crystal  space group  case  method  remark  result  expt.
PbSnBeMgP2As2  #1  -  DFT-PBEsol  -  incompressibility 60 GPa  -
Sc3La2P4As  #44  +2.4% (010) biaxial strain  DFT-PBEsol  -  V/N 22.8 Å^3/atom  -
AlPS2Se2  P1  -  DFT-r2SCAN  -  V/N 24.9 Å^3/atom  -
L10 FeNi  #123  +1.5% (110) biaxial strain  DFT-r2SCAN  -  lowest zone-center optical phonon frequency (negative if imaginary) 199.0 cm^-1  -
Ti2ZrSe3H3I3  #8  -  rVV10  -  incompressibility 43 GPa  -
RuCuAl2  Cmme  -  DFT-r2SCAN  -  density of states N(E) averaged over approximately EF ± 0.2 eV 0.460 states/eV per atom  -
SnNi2Zr2  #65  -  DFT-HSE06  -  V/N 17.4 Å^3/atom  SnNi2Zr2 (P4/mbm): volume 17.05 Å³/atom (diffraction)
AgCuZr6  #200  -  DFT-r2SCAN  -  V/N 20.7 Å^3/atom  -
SnHf2  #69  -  DFT-r2SCAN  -  density of states N(E) averaged over approximately EF ± 0.4 eV 0.543 states/eV per atom; highest zone-center phonon frequency of the computed cell 180.2 cm^-1  -
SnGaCu  #69  -  DFT (LDA)  -  density of states N(E) averaged over approximately EF ± 0.2 eV 0.380 states/eV per atom  -
In2GaAlP4  Pm  -  GFN1-xTB (tight binding)  without LO-TO splitting  top zone-centre optical mode 379 cm^-1  -
InGa6P7  Imm2  -  B1WC  -  computed minimum direct energy gap 2.247 eV  -
PdNi2AgIn2  Cmmm  -  AM05  -  V/N 17.5 Å^3/atom  -
Zn3Hg2Cd2Te7  #160  -  DFT-PBEsol  without LO-TO splitting  top zone-centre optical mode 189 cm^-1  -
Mn3VGe2C2  #156  -  DFT-PBEsol  -  elastic constant C13 145.9 GPa; elastic constant C33 324.6 GPa; elastic constant C44 122.8 GPa; maximum spin magnetic moment on a single atom 1.718 μ_B; Poisson's ratio (Voigt–Reuss–Hill average) 0.282; polycrystalline longitudinal elastic wave velocity vl 6.653 km/s  -
AgCsH3  #139  -  DFT-HSE06  -  CBM effective mass 1.25 m0  -